DFT results

rocksalt zirconium mononitride; SevenNet-0 (machine-learned potential) (remark: without LO-TO splitting); top zone-centre optical mode: 334 cm⁻¹
Zr3HfO8 [No. 115], +0.75% biaxial strain in the (001) plane; MACE-MPA-0 (machine-learned potential); cell volume per atom: 11.8 A^3/atom
titanium(IV) sulfide (TiS2) [No. 29]; DFT-r2SCAN; cell volume per atom: 17.4 A^3/atom [measured: TiS2 (C2/m): volume = 39.12 Å³/atom (diffraction)]
Mn2Ag4GaPb [No. 166]; SCAN (remark: doubtful: it includes the strain energy of another functional's geometry); E_form: 0.10 eV per atom
Li4YNbN4 [No. 10]; DFT-PBEsol; cell parameter a: 5.405 Å; lattice parameter b: 3.253 Å; cell parameter along the c axis: 5.747 Å; mass density: 4.365 g/cm3; average nearest-neighbour interatomic distance: 2.040 Å; lattice angle β of the conventional cell: 90.22 degrees
H2TaBiS6 [R3]; PBE+D3(BJ); mass density: 5.624 g/cm3; average nearest-neighbour interatomic distance: 2.013 Å; cell parameter a: 6.116 Å; cell parameter along the c axis: 15.98 Å; mean Bi-site bond distance (CN = 6): 2.775 Å
ZrSSe [No. 156]; PBE+D3(BJ) (remark: doubtful); c11: 124.0 GPa
Mo3ReS8 [P-6m2], -1.5% biaxial strain in the (0001) plane; GFN1-xTB (tight binding) (remark: doubtful: it relaxed to a cell whose proportions differ from the given one's by over 8%); cell volume per atom: 17.3 A^3/atom
GeMo3C3Sn [No. 156]; WC; mean density of states in a window of roughly ±0.2 eV centred on E_F: 0.516 states/eV per atom
In2GaSb2Bi [No. 8]; DFT-PBE (remark: doubtful); VRH shear modulus G: 19.24 GPa; isotropic Young's modulus in the Voigt–Reuss–Hill (VRH) scheme: 49.06 GPa; Poisson's ratio (Hill): 0.275; longitudinal wave velocity of the polycrystalline aggregate: 3.247 km s⁻¹; polycrystalline transverse sound velocity: 1.809 km s⁻¹; Debye temperature (elastic): 182.7 K
Mo2S3Se, sheet; DFT-PBEsol; cell parameter a: 3.171 Å; lattice parameter b: 5.488 Å; average nearest-neighbour interatomic distance: 2.409 Å; thickness between the outermost atoms: 3.272 Å; minimum distance from Mo to its nearest neighbors: 2.384 Å; maximum distance from Mo to its first-shell neighbors: 2.517 Å
YGaAl6N8 [No. 6]; PET-OMAD-S (machine-learned potential); cell volume per atom: 11.4 A^3/atom
Fe3Co4 [No. 166], +2.4% uniaxial strain along [11-20]; SevenNet-0 (machine-learned potential); cell volume per atom: 11.3 A^3/atom
InGaSe2, sheet, +2.25% biaxial strain in its plane; DFT-r2SCAN (remark: doubtful); E_vac − E_CBM: 4.63 eV
rhombohedral germanium monotelluride, at 4.5 GPa; DFT-PBEsol; minimum optical phonon frequency ω_min at the Γ point (imaginary modes negative): 66.45 cm⁻¹
PtRu2Ni [No. 187]; DFT-r2SCAN; E_form: 0.18 eV per atom